DFT results

| Crystal | Space group | Case | Method | Remark | Result | expt. |
|---|---|---|---|---|---|---|
| NiAs-type TiSe | P63/mmc | - | HSE | doubtful: the run may have ended in a false, metastable or unconverged electronic or spin state | N(E) within ~0.2 eV of EF 0.355 states/eV per atom | - |
| Sr3Ga2SnSi | No. 44 | applied [001]–[100] shear of +1.5% | GGA-PBEsol | - | lowest optical phonon frequency at Γ (imaginary shown as negative) 57.31 cm-1 | - |
| Sr2NiCuSb2 | P-6m2 | - | GGA-PBEsol | - | lowest optical phonon frequency at Γ (imaginary shown as negative) 63.18 cm-1; ab-plane electron-phonon resistivity at 300 K 17.08 micro-ohm cm; λe-ph 0.202; average distance an electron travels between collisions at 300 K 10.15 nm | - |
| LiBeP | No. 166 | - | GGA-PBEsol | - | lowest optical phonon frequency at Γ (imaginary shown as negative) 123.8 cm-1; mean electronic dielectric constant ε∞ 7.806; static refractive index n(0) averaged over directions 2.794; ne − no -0.095 | - |
| GaAl2As3 | No. 36 | - | GGA-PBEsol | - | orientationally averaged effective hole mass (harmonic average) 0.219 m0; G_VRH 39.47 GPa; VRH-averaged elastic modulus E 99.92 GPa; Hill-averaged Poisson ratio 0.266; Vickers hardness (empirical model) 5.959 GPa | - |
| rhombohedral BiAlO3 | No. 161 | - | TM | - | calculated band gap 2.8 eV | - |
| ZnCdHg3STe4 | No. 8 | - | MACE-MPA-0 (machine-learned potential) | - | G_VRH 14.84 GPa; VRH-averaged elastic modulus E 39.28 GPa; ω_max(Γ) of the simulation cell 234.6 cm-1; mixing enthalpy with respect to Cm Cd2Hg3STe4 and Cm Zn2Hg3STe4 1.645 meV atom⁻¹; Hill-averaged Poisson ratio 0.323; isotropic aggregate VP 2.937 km s⁻¹ | - |
| tantalum(V) oxide | No. 65 | under an applied pressure of 6 GPa | GGA-PBEsol | without LO-TO splitting | highest-frequency Γ mode without LO–TO splitting 898 cm-1 | - |
| BeCN2 | No. 119 | under uniaxial strain of -2% in the [001] direction | GGA-PBEsol | - | volume 9 Å³ per atom | - |
| InB3Sb2As2 | No. 38 | - | TM | - | heat of formation 0.4 eV atom⁻¹ | - |
| Au2HgSnTe4 | No. 121 | - | PET-MAD-S 1.6 (machine-learned potential) | - | heat of formation -0.1 eV atom⁻¹ | - |
| Ta2AlCo5 | No. 21 | - | GGA-PBEsol | - | net magnetic moment μ 0.2 Bohr magnetons per atom | - |
| Pd2AgSn | No. 123 | - | PET-OMat-S (machine-learned potential) | without LO-TO splitting | highest-frequency Γ mode without LO–TO splitting 152 cm-1 | - |
| NaLuPo2 | No. 166 | - | PET-MAD-S 1.6 (machine-learned potential) | - | bulk modulus K 31 GPa | - |
| Ti2Bi5S12 | No. 12 | - | GGA-PBEsol | - | N(E) within ~0.4 eV of EF 0.415 states/eV per atom; G_VRH 18.35 GPa; VRH-averaged elastic modulus E 49.47 GPa; Hill-averaged Poisson ratio 0.348; isotropic aggregate VP 3.724 km s⁻¹; polycrystalline shear wave velocity 1.798 km s⁻¹ | - |
| Al4SbN3 | P21 | - | HSE | - | lowest optical phonon frequency at Γ (imaginary shown as negative) 102.0 cm-1 | - |
| MgHg4S3Te2 | No. 119 | - | r²SCAN | doubtful: the gap is so narrow that the bands may be inverted | orientationally averaged effective hole mass (harmonic average) 0.094 m0 | - |
| RbKSb2S4 | No. 5 | - | r²SCAN | - | lowest optical phonon frequency at Γ (imaginary shown as negative) 39.81 cm-1 | - |
| W2Ti4C5Si | No. 156 | - | r²SCAN | - | ρ_calc 7.897 g/cm3; mean nearest-neighbour distance 2.202 Å; lattice parameter a 2.975 Å; cell length c 17.76 Å; average distance from the Ti site to its first coordination shell 2.209 Å | - |
| VCu | P4/mmm | - | HSE | - | average Fermi velocity 5.104 10⁵ m/s | - |
| HgZnSe2 | Cm | at 1 GPa | WC | - | volume 26 Å³ per atom | - |
| SrZrPt2 | No. 123 | - | HSE | - | bulk modulus K 92 GPa | - |
| Ba4SeTe3 | Pmmm | -2.4% biaxial strain in the (001) plane | GGA-PBEsol | without LO-TO splitting | highest-frequency Γ mode without LO–TO splitting 130 cm-1 | - |
| beta-tellurium(VI) oxide | - | (0001) biaxial strain, ε = +1.2% | HSE | - | calculated band gap 2.8 eV | unstrained TeO3 (R-3c): band gap = 3.1 eV (reanalysis of a published diffuse reflectance spectrum) |
| In5Al2As4P3 | No. 160 | - | r²SCAN | - | lowest optical phonon frequency at Γ (imaginary shown as negative) 29.64 cm-1 | - |
| LiTiRuSb | No. 216 | - | HSE | - | calculated Eg (direct) 2.126 eV | - |
| In5Ga2N7 | No. 119 | - | AK13 | - | orientationally averaged effective hole mass (harmonic average) 0.213 m0 | - |
| Ag2CdSnS2Se2 | No. 42 | - | GGA-PBEsol | - | bulk modulus K 57 GPa | - |
| Au2GaAlO4 | No. 51 | - | GGA-PBEsol | without LO-TO splitting | highest-frequency Γ mode without LO–TO splitting 712 cm-1 | - |
| In3BN3P | No. 156 | (11-20) biaxial strain, ε = -1% | N12 | - | lowest optical phonon frequency at Γ (imaginary shown as negative) 57.30 cm-1 | - |
| columbite titania | - | (001) biaxial strain, ε = -1.5% | GGA-PBEsol | without LO-TO splitting | highest-frequency Γ mode without LO–TO splitting 825 cm-1 | unstrained TiO2 (rutile, P42/mnm): highest zone-centre phonon = 826 cm⁻¹ (B2g, highest Raman-active mode) |
| Cd2Pb3S3Se2 | Imm2 | - | HSE | - | heat of formation -0.5 eV atom⁻¹ | - |